Computed values

HSE06+D3 predicts that triclinic AlBrI2 (P-1, #2) has a calculated smallest direct gap of 4.311 eV.

PBEsol gives BaAl2ZrO6 (P4/mmm) a calculated smallest direct gap of 2.097 eV.

HSE12s predicts that tetragonal MgCdSe2 (P4/mmm, #123) has a calculated smallest direct gap of 1.521 eV.

B3LYP gives triclinic SnPbCd2Br4I4 (P-1, #2) a calculated smallest direct gap of 3.609 eV.

HSE06 gives trigonal CdB2O3F2 (P31m, #157) a calculated smallest direct gap of 5.012 eV and a hole mass (harmonic mean over directions) of 1.611 m_e.

BEEF-vdW gives β-MgMoO4 (C2/m, #12) (-2.25% (001) biaxial strain) a calculated smallest direct gap of 3.829 eV. In the lab, MgMoO4 (C2/m) shows an optical gap of 4.97 eV (the energy at which the edge's Urbach tails converge, from 100 to 500 K, by optical absorption, on a single crystal).

LDA (VWN) gives bcc Ar (Im-3m) a calculated smallest direct gap of 8.113 eV. In the lab, Ar (Fm-3m) shows a band gap of 14.2 eV (exciton series limit in absorption and reflection).

HSE06 gives triclinic Na4In4As3P (P1, #1) a calculated smallest direct gap of 0.992 eV.